1. GaY2N3 (space group No. 156): PET-OMAD-S (machine-learned potential) volume 15.7 Å³/atom
2. hexagonal Na2CO3, +4.5% biaxial strain parallel to (0001): PET-OMAD-S (machine-learned potential) volume 12.8 Å³/atom [observed: unstrained Na2CO3 (C2/m): volume 11.56 Å³/atom (295 K, diffraction)]
3. Ga2PN (space group P-4m2): HSE06+D3(BJ)-ATM calculated direct band gap 0.315 eV
4. HfVN2 (space group No. 166): TPSS (remark: doubtful: it includes the strain energy of another functional's geometry) E_form -1.42 eV/atom
5. PbHg4S5 (space group No. 44), (100) plane strained biaxially by +2%, remaining dimensions unchanged: DFT (LDA) harmonic average of the effective mass of holes over crystal directions 1.804 m_0
6. HfZr2TiO8 (space group No. 21), uniaxially strained by -1.6% along [001]: PET-OMat-S (machine-learned potential) total energy per atom referenced to zero strain 1.324 meV atom⁻¹, σ (uniaxial, tension positive) -1.928 GPa
7. Sn2Sb2Se5 (space group No. 8): DFT-r2SCAN unit-cell parameter a 13.22 angstrom, lattice parameter b 5.865 angstrom, lattice parameter c 9.381 angstrom, crystallographic density D_x 5.606 g cm⁻³, mean nearest-neighbour distance 2.735 angstrom, β angle of the conventional unit cell 134.5 degrees
8. In5GaAl2As6Sb2 (space group No. 6), using the In5GaAl2P6Sb2 cell parameters: DFT-r2SCAN mean nearest-neighbour distance 2.515 angstrom, average of the 4 shortest interatomic distances from the As site 2.526 angstrom
9. InGa2Al3N6 (space group No. 156), uniaxially strained by -1% along [0001]: DFT-PBEsol total energy per atom referenced to zero strain 1.174 meV atom⁻¹, σ (uniaxial, tension positive) -3.107 GPa
10. GaAlN2 (space group Pm): MACE-MPA-0 (machine-learned potential) volume 9.1 Å³/atom
11. CdSnSe2 (space group P4mm): MACE-MPA-0 (machine-learned potential) (remark: doubtful: it includes the strain energy of another functional's geometry) E_form -0.26 eV/atom
12. fluorite-type CoSi2 (space group No. 225): PW91 lowest zone-centre optic mode frequency (negative when imaginary) 326.3 1/cm
13. MnCoPdNi (space group No. 47): DFT-PBEsol unit-cell parameter a 3.602 angstrom, lattice parameter b 3.616 angstrom, lattice parameter c 3.675 angstrom, crystallographic density D_x 9.678 g cm⁻³, mean nearest-neighbour distance 2.552 angstrom, minimum first-shell distance around Co 2.552 angstrom
14. Ta3Nb4C7 (space group No. 12): DFT-PBE volume 11.3 Å³/atom
15. W4S3Se4Te (space group P3m1): PET-OMAD-S (machine-learned potential) (remark: doubtful: it includes the strain energy of another functional's geometry) E_form -0.61 eV/atom
16. InBr (space group No. 63): DFT-PBE calculated band gap 1.04 eV [observed: band gap 2.13 eV (single crystal, 2 K, wavelength-modulated absorption)]
17. CdMgTe2 (space group No. 156): DFT-r2SCAN crystallographic density D_x 4.715 g cm⁻³, mean nearest-neighbour distance 2.810 angstrom, unit-cell parameter a 4.604 angstrom, lattice parameter c 7.519 angstrom, average of the 4 shortest interatomic distances from the Mg site 2.801 angstrom
18. Fe2Ni (space group No. 164): DFT-PBE E_form 0.04 eV/atom
19. TaNbCo6 (space group No. 123), at 16 GPa: DFT-r2SCAN DOS near E_F (about ±0.2 eV) 0.797 states/eV per atom
20. Ba3ZrTi2O9 (space group No. 25), uniaxially strained by +2% along [001]: DFT-HSE06 calculated band gap 3.65 eV
21. GaSc2Al3N6 (space group No. 38): mBJ harmonic average of the effective mass of holes over crystal directions 0.509 m_0
22. MnFe2 (space group C2/m), +2.4% uniaxial strain along [001]: DFT-PBEsol volume 10.6 Å³/atom
23. InSb: DFT-PBEsol E_form -0.08 eV/atom [observed: formation enthalpy -30.5 kJ/mol (cubic, 298 K)]
24. MgZnGa4O8 (space group F-43m), -2.4% biaxial strain in the (110) plane: SevenNet-l3i5 (machine-learned potential) volume 10.5 Å³/atom